C6H11NO (C2/c): theory against experiment

Volume. Calculations give 8.02 Å³/atom with r2SCAN+rVV10. Measurements give 8.73 Å³/atom (diffraction).